Calculated properties

Sr2SnO2S2 (C2/m), (010) surface, 3.8 Å film by DFT-HSE06 => ionization potential (IP) 7.14 eV
Co3Si (P63/mmc), Rh substituting for Co, 1 in 18 by rMS-RPBEl (remark: doubtful: it includes the strain energy of another functional's geometry) => substitution energy E_sub 0.00 eV
Al3Ga3PAs5 (P1), S substitutional on As (site 2 of 5), substitution level 1/10 by MS1 (remark: doubtful: it includes the strain energy of another functional's geometry) => substitution energy E_sub 0.43 eV
ordered PbSnSe0.5Te1.5 (100) (C2/m), 14.5 Å slab by DFT-HSE06 => ionization potential (IP) 5.15 eV
MoTa5 (010) (Cmmm), 13.8 Å slab by N12 => specific surface energy 2.83 J/m²
Ga3B2NP4 (R3m) by DFT-HSE06 (remark: doubtful: it includes the strain energy of another functional's geometry) => formation enthalpy -0.22 eV per atom
AlZnPdTi (110) (F-43m), 4.4 Å slab by r2SCAN+SOC => density of states N(E) averaged over approximately EF ± 0.2 eV 0.999 states/eV per atom
fergusonite NbYO4, H substitutional on O (4-fold site), substitution level 1/16 by DFT-r2SCAN => substitution energy E_sub 5.54 eV
ordered K0.5Na0.5PbBr3 (R3), neutral Pb vacancy defect (site 2 of 2), 30-atom simulation cell by DFT-HSE06 => calculated max. energy gap near EF 2.977 eV, calculated highest occupied to lowest unoccupied eigenvalue gap 0.511 eV, net spin magnetisation per cell 0.000 Bohr magnetons, highest spin moment of any atom 0.000 Bohr magnetons
Pt2SnS4Se2 (P3m1), Ge substitutional on Sn, substitution level 1/4 by r2SCAN+D3(BJ) => substitution energy E_sub 0.75 eV
ordered Ba0.5Ca0.5NiSi (P4mm), Au substitutional on Ni, substitution level 1/8 by DFT-r2SCAN => a 4.033 Å, lattice parameter c 8.656 Å, average bond length at the dopant site (4 nearest neighbors) 2.491 Å, ΔV/V (per-atom volumes) 0.865 %
TlPbCsBr6 (11-20) (P312), 3.8 Å slab by DFT-r2SCAN => specific surface energy 0.11 J/m²
ZnCaSbH (11-20) (R-3m), 6.5 Å slab by HISS+SOC => calculated Eg 1.38 eV
orthorhombic RuB2 by DFT-r2SCAN => a 2.869 Å, lattice parameter b 4.642 Å, lattice parameter c 4.038 Å, D_calc 7.577 g/cm^3, ⟨dNN⟩ 1.932 Å, min. internuclear distance 1.819 Å; vs experiment: a = 4.645, b = 2.865, c = 4.046 Å (orthorhombic layered, puckered boron honeycomb, powder x-ray diffraction, on the paper's own axes), density 7.567 g/cm³ (X-ray)
Cr2Ta2O11 (R-3m), S substitutional on O (site 3 of 3), substitution level 1/22 by r2SCAN+rVV10 => substitution energy E_sub 2.32 eV
InSbSe (Cm), isolated sheet, thickness 1 layer by r2SCAN+D3(BJ) => calculated Eg 1.74 eV
ZrS2Br2 (C2/m), sheet, 3 layers by rVV10 => calculated minimum direct energy gap 1.445 eV
Ag2SbBS4 (Pmn21), neutral antisite B on the S sublattice (site 1 of 3), 32-atom supercell, referenced to the pure elements by DFT (LDA) (remark: doubtful: it includes the strain energy of another functional's geometry) => formation energy 3.92 eV
MgCd4Te5 (R3m), (11-20) surface, 9.2 Å film by PBEsol+D3 => ionization potential (IP) 5.37 eV
ordered RuCl2.5I0.5 (Amm2), Sn substitutional on Ru, substitution level 1/8 by DFT-HSE06 (remark: doubtful: a missing or small moment may come from starting with too little spin, or none) => density of states N(E) averaged over approximately EF ± 0.4 eV 0.429 states/eV per atom
NiPt2Ta (100) (Pmmn), 4.4 Å slab by DFT-r2SCAN => density of states N(E) averaged over approximately EF ± 0.2 eV 0.901 states/eV per atom
MnNaCs2H6 (11-20) (P-3m1), 12.4 Å slab by r2SCAN+rVV10 => specific surface energy 0.32 J/m²
Hg5Ag3Sc2Y2 (P1) by DFT-PBEsol => D_calc 10.48 g/cm^3, ⟨dNN⟩ 2.957 Å, a 5.219 Å, lattice parameter b 7.472 Å, lattice parameter c 7.483 Å, mean Ag–neighbor distance (10 nearest neighbors) 3.022 Å
Zr5BN4 (I4/m) by DFT-r2SCAN => density of states N(E) averaged over approximately EF ± 0.4 eV 0.271 states/eV per atom